DFT results

Crystal  Space group  experiment  Functional  Theoretical VBM–CBM gap [eV]
TiCsGeI6  C2  -  r2SCAN+U+rVV10  1.2
rubidium sodium zinc fluoride Rb3Na2ZnF9  P-3m1  -  DFT-HSE06  0.0
aluminum plutonium sulfide AlPu3S6  Cmc21  -  DFT-HSE06  2.5
CeLaO2S  P3m1  -  DFT-HSE06  2.7
Ba2N2At  C2/c  -  DFT-HSE06  0.5
lanthanum osmium bromide La4OsBr4  C2/c  -  r2SCAN+rVV10  0.5
barium copper technetium oxide Ba3CuTc2O9  C2/m  -  DFT-HSE06  0.9
silver indium fluoride Ag3InF8  P1  -  DFT-HSE06  0.8
hafnium titanium nitride HfTiN  C2/m  -  DFT-HSE06  0.0
CrVO4-type aluminum orthophosphate  -  AlPO4 (phase not stated): optical gap 8.1 eV  DFT-HSE06  7.3
strontium manganese fluoride SrMnF4  I41/a  -  DFT-HSE06  5.8
Ca-Au-Al compound CaAu8Al4  I4/mmm  -  DFT-r2SCAN  0.0
Pd3NiTiZrHfAs4  Pm  -  DFT-r2SCAN  0.0
hexagonal NiFeGe  -  -  DFT-HSE06  0.0
BiInS2  P2  -  DFT-HSE06  0.0
aluminium sulphide  C2/m  Al2S3 (wurtzite): band gap 4.1 eV (298 K)  DFT-HSE06  2.6
Ta3SeBr7  P3m1  -  DFT-HSE06  1.5
zirconium gallium antimonide Zr5Ga2Sb2  Cmce  -  DFT-r2SCAN  0.0
yttrium copper sulfide YCuS2  R-3m  -  DFT-HSE06  3.0
La-Co-Ru-Ga compound La2CoRu3Ga4  P-4m2  -  DFT-r2SCAN  0.0
sodium platinum uranium sulfide NaPtUS3  Cmcm  -  DFT-r2SCAN  0.6
calcium indium antimonide Ca11InSb9  Iba2  -  r2SCAN+rVV10  1.1
copper tin sulfide Cu4Sn2S5  R-3m  -  DFT-HSE06  0.0
manganese indium oxide MnIn3O6  R-3  -  DFT-HSE06  1.3
KAgUSe3  Cmcm  -  DFT-HSE06  1.9
åkermanite (dicalcium magnesium disilicate)  -  optical gap 7.0 eV (roughly, between 10 K and room temperature, from the excitation spectra of Eu²⁺)  GW (G0W0@r2SCAN)  7.7
Pa2H4Te3  C2/m  -  DFT-HSE06  1.1
inverse spinel nickel cobalt oxide  Imma  -  DFT-HSE06  0.8
Na6PdF8  Fm-3m  -  DFT-HSE06  4.0
LiAg5Br2Cl4  Amm2  -  DFT-HSE06  2.5
Ca-Au-Bi compound Ca4AuBi  P21/m  -  DFT-HSE06  0.0
barium silver oxide Ba6Ag3O  Cmc21  -  DFT-HSE06  0.0